Simulation summary

With perturbation theory (r²SCAN), we obtain for Ag₃Au₃Nb₂Te₈ (R3m) (temperature: 300, bands: hse06, carriers: holes, doping: 19) a high-frequency dielectric constant ε∞ used in the AMSET calculation of 8.6.

With r²SCAN, we obtain for BaPb₃Fe₂Nb₂O₁₂ (P4₂nm) a shear modulus of 44 GPa and a Young's modulus of 114 GPa.

With r²SCAN, we obtain for Sc₄Ga₄Ti₇GeNb₄Sb₄O₄₈ (Cm) a B0 of 199 GPa.

Calculations on MgMnO3 (Pnma) with r²SCAN+U yield an enthalpy of formation of -2.32 eV/atom.

Calculations on BeAlCrSe₄ (Imma) with r²SCAN yield a B0 of 81 GPa.

With Boltzmann equation in PET-MAD, on a structure that the potential relaxed and DFT didn't, we obtain for Sr₄Bi₂Te (I4̄2d) (temperature: 300) an off-diagonal share of the lattice thermal conductivity at 300 K in an MLIP-based BTE calculation of 15.64 %, a Γ_4ph/Γ_total of heat-carrying modes (300 K, BTE, ML potential) of 8.3 %, a Λ50 at 300 K (phonon BTE, MLIP) of 14.8 nm, a κL along a at 300 K (MLIP, BTE) of 1.04 W/(m K), a b-axis lattice thermal conductivity at 300 K (machine-learned interatomic potential, phonon BTE) of 1.04 W/(m K) and a κph ∥ c (300 K, BTE, ML potential) of 1.08 W/(m K).

Calculations on FeSeS (Pmn2₁) with r²SCAN+rVV10 yield a theoretical energy band gap of 1.00 eV.

With r²SCANh, we obtain for La2GaN3 (C2/c) a theoretical energy band gap of 2.66 eV.

Calculations on Sr₄BeAl₇O₃(BO₃)₈F (R3) with r²SCAN (remark: without LO-TO splitting) yield a highest phonon wavenumber at q = 0 (without LO–TO splitting) of 1410 cm^-1.

Calculations on K₄Sr₂₈Sn₁₁Bi₂₈ (P222) with r²SCAN+rVV10 yield a B0 of 27 GPa.

With r²SCAN+rVV10, we obtain for CsAu3SnSi2Te6 (P3) an atomic volume of 33.7 Å³/atom.

Calculations on Zr₄N₄SCl₂ (R3̄m) with r²SCAN+D4 yield an atomic volume of 16.1 Å³/atom.

With r²SCAN, we obtain for LiYMgWN₄ (I4̄) an ε∞ (r2SCAN) of 6.04.

Calculations on PtSnS (Pca2₁) with r²SCAN+rVV10 yield an atomic volume of 19.3 Å³/atom.

Calculations on Ti₃Ni₂₀P₆ (Fm3̄m) with PBEsol yield a magnetic moment of 0.00 μ_B/atom.

With Boltzmann equation in the hybrid HSE06, we obtain for BaLuAgTe3 (Cmcm) (temperature: 300) a mean phonon thermal conductivity at 300 K from Boltzmann transport with the HSE06 hybrid functional of 1.09 W/(m K), a min. principal κL (300 K, BTE, HSE06) of 0.76 W/(m K), a ratio of maximum to minimum directional lattice thermal conductivity at 300 K from the Boltzmann transport equation with HSE06 of 2.06, a mode-averaged phonon linewidth normalized by frequency at 300 K with the HSE06 hybrid functional of 2.7 % and a relative coherence contribution to the lattice thermal conductivity at 300 K (HSE06) of 9.00 %.

With Boltzmann equation in r²SCAN, we obtain for Ba₃Au₂Al₂O₅ (I2₁3) (temperature: 300) a BTE-calculated mean phonon thermal conductivity κph at 300 K using the r²SCAN functional of 1.06 W/(m K), a smallest eigenvalue of the κL tensor at 300 K (r2SCAN-BTE) of 1.06 W/(m K), an anisotropy factor κ_lat(max)/κ_lat(min) at T = 300 K from the BTE with the r2SCAN meta-GGA of 1.00, a mean relative phonon linewidth at 300 K (r2SCAN) of 2.2 % and a coherence fraction κC/(κP + κC) at 300 K from r2SCAN BTE calculations of 24.00 %.

Calculations on Be5C2N6 (C222) with HSE06 yield a magnetic moment of 0.00 μ_B/atom.

Calculations on AgSr₂LaHf₂Zr₂O₁₂ (P1) (temperature: 300) with Boltzmann equation in PET-MAD, on a structure that the potential relaxed and DFT didn't yield an off-diagonal share of the lattice thermal conductivity at 300 K in an MLIP-based BTE calculation of 33.60 %, a Γ_4ph/Γ_total of heat-carrying modes (300 K, BTE, ML potential) of 8.4 %, a Λ50 at 300 K (phonon BTE, MLIP) of 3.4 nm, a κL along a at 300 K (MLIP, BTE) of 1.94 W/(m K), a b-axis lattice thermal conductivity at 300 K (machine-learned interatomic potential, phonon BTE) of 1.92 W/(m K) and a κph ∥ c (300 K, BTE, ML potential) of 1.96 W/(m K).

Calculations on Be2Nb2O7 (C2/c) with HSE06 yield a theoretical direct gap Eg^dir of 4.50 eV, a theoretical band-gap energy (incl. SOC) of 4.31 eV, a D_calc of 4.31 g/cm³ and a signed distance to the hull of all other phases (positive above) of 173 meV per atom.

With r²SCAN, we obtain for Ru₂ZrGe (Fm3̄m) (temperature: 300) a c-axis lattice thermal conductivity at 300 K from the Boltzmann transport equation with r2SCAN of 18.56 W/(m K).

With HSE06, we obtain for Ga₃Mo₄Se₁₁ (P321) a theoretical energy band gap of 1.98 eV.

With r²SCAN, we obtain for TiVO₂ (R3̄m) an atomic volume of 10.5 Å³/atom.

With r²SCAN+rVV10, we obtain for barium digermanide (BaGe₂) (Pnma) an atomic volume of 29.9 Å³/atom. As measured, BaGe2 (I41/amd) has a volume of 27.93 Å³/atom (diffraction).